Calculated properties

When tetragonal Sn₂RbPCl₆ (P4/mmm) (+1.2% biaxial strain in the (100) plane) is calculated with SCAN, the DOS near EF (about ±0.2 eV) is 1.420 states/eV per atom. When monoclinic NiPd₂RuSi₈ (Cm) is calculated with WC, the DOS near EF (about ±0.4 eV) is 0.266 states/eV per atom. We ran GGA-PBEsol on trigonal lanthanum yttrium oxide (P3m1) (+1% uniaxial strain along [11-20]) and found that its atomic volume is 15 Å^3/atom. We ran PET-OMAD-S (machine-learned potential) on Ti4ZnSnN2 (P-6m2) (-1% biaxial strain in the (0001) plane) and found that its atomic volume is 13 Å^3/atom. When trigonal ScGe₂SbTe₅ (P3m1) is calculated with DFT-LDA (remark: doubtful: it includes the strain energy of another functional's geometry), the formation energy per atom is -0.4 eV per atom. When HfZrNbGeO8 (I-4) is calculated with GGA-PBEsol, the density is 7.346 g/cm^3, the mean NN distance is 1.914 angstrom, the a-axis lattice constant is 4.957 angstrom, the c is 10.36 angstrom and the mean distance between the niobium site and the 4 closest atoms is 1.959 angstrom. When B2 RhTi is calculated with DFT-LDA (remark: doubtful: it includes the strain energy of another functional's geometry), the energy relative to the P6̄m2 phase is -268.8 meV atom⁻¹. We ran optB88-vdW on tetragonal niobium arsenide (I4₁md) and found that its C44 is 69.80 GPa, its polycrystalline Poisson's ratio ν (Hill average) is 0.281, its aggregate compressional wave velocity VP is 5.825 km/s, its transverse sound velocity vt of the polycrystalline aggregate is 3.217 km/s and its θD^el is 407.1 K. In experiments on it, the Debye temperature is 450 K (Weyl semimetal phase, single crystal, calorimetric, thermal relaxation calorimetry). We ran BLYP on rhombohedral Ti₃Zr₂N₅ (R3̄m) (at 3 GPa) and found that its calculated band-gap energy is 0.0 eV. We ran BLYP on wurtzite aluminum phosphide (P6₃mc) (+2% uniaxial strain along [1-100]) and found that its atomic volume is 22 Å^3/atom. When orthorhombic In₂Na₂O₃Se (Imm2) is calculated with GGA-PBE, the atomic volume is 17 Å^3/atom. When ZrMoO5 (Pm) is calculated with revPBE, the hole effective mass (harmonic mean over directions) is 1.946 m_e. When tetragonal Cu₃Pt₂ (I4/mmm) is calculated with EAM (force field), the atomic volume is 13 Å^3/atom. When a sheet of TiS2 (on the lattice of HfS2) is calculated with GGA-PBE, the conduction band minimum below the vacuum level is 5.7 eV. We ran HSE06@PBE on cubic GaCsO₂ (Fd3̄m) and found that its calculated smallest direct gap is 4.742 eV. We ran MACE-MPA-0 (machine-learned potential) on MnFeCoAl (F-43m) and found that its formation energy per atom is -0.3 eV per atom.